formula, space group, system, theory, remark, result, expt.
Pb₅Se₄Te, P3̄m1, -, MVS, -, theoretical minimum direct band gap 1.379 eV, -
Mg4Pd3Cd, R-3m, -, optB88-vdW, -, atomic volume 17.2 Å³/atom, -
L12 TiAl3, Pm-3m, -3% uniaxial strain along [110], DFT-r2SCAN, -, lowest optical-branch frequency at the BZ center (negative for an imaginary mode) 270.4 cm-1, -
LiCdInSe₃, Cm, -, DFT-r2SCAN, -, ΔHf -0.95 eV atom⁻¹, -
YCoIn₅, P4/mmm, +1.6% uniaxial deformation along [001], DFT-r2SCAN, -, spectral reflectance at 589 nm 64.89 %; RI at 589 nm 3.988; k at 589 nm 4.533; RI at 193 nm 0.803; k at 193 nm 2.273, -
Ca3Sn2GeF18, R32, -, DFT-HSE06, -, theoretical Eg 7.94 eV, -
KYbO₂, R3̄m, -, DFT-r2SCAN, 4f levels left out, theoretical Eg 4.68 eV, -
Rh₆CoPt, Cmmm, -, DFT-PBEsol, -, atomic volume 13.4 Å³/atom, -
MoTi₂NbN₄, R3m, -, DFT-r2SCAN, -, mass per unit volume 7.090 g/cm^3; ⟨dNN⟩ 2.131 angstrom; a-axis length 3.012 angstrom; c lattice constant 30.45 angstrom; average Mo-site bond length (6 nearest neighbors) 2.187 angstrom, -
2H-AgAlO₂, -, "[112̄0], [11̄00] shear strain component = +2.4%", WC, -, ΔE vs. the undeformed cell 2.194 meV atom⁻¹; tangential stress 2.623 GPa, -
MoFe3Te4, P-43m, -, MACE-MPA-0 (machine-learned potential), -, "aggregate compressional wave velocity VP 2.287 km s⁻¹; speed of sound (shear waves, polycrystal) 1.364 km s⁻¹; ΘD (elastic) 152.8 K", -
HfTi₂Zn₂Al₂, C2/m, (001) in-plane biaxial strain of +2.25%, r2SCAN+SOC, "doubtful: the average over energy may be far from the value at the Fermi level itself, and can even change the other way", DOS within ~0.4 eV of EF 0.703 states/eV per atom, -
Ag7Cu, I4/mmm, -, SevenNet-l3i5 (machine-learned potential), -, "elastic stiffness constant C44 32.88 GPa; Poisson's ratio from the Hill-averaged bulk and shear moduli 0.389; aggregate compressional wave velocity VP 3.643 km s⁻¹; speed of sound (shear waves, polycrystal) 1.553 km s⁻¹; ΘD (elastic) 201.8 K", -
C4Cl3CoO4Si, R3, at 1.5 GPa, HSE06+D3, -, theoretical Eg 5.35 eV, -
Cu4Ge2Se3S3, Pmm2, Pmm2 order with 50% unlike pairs, OFR2, -, DOS within ~0.4 eV of EF 0.360 states/eV per atom, -
C10H12Br2CuN4O2, P-1, at 1 GPa, r2SCAN+D3(BJ)-ATM, -, atomic volume 10.0 Å³/atom, "C10H12Br2CuN4O2 (P-1) at ambient pressure: volume = 10.84 Å³/atom (123 K, diffraction)"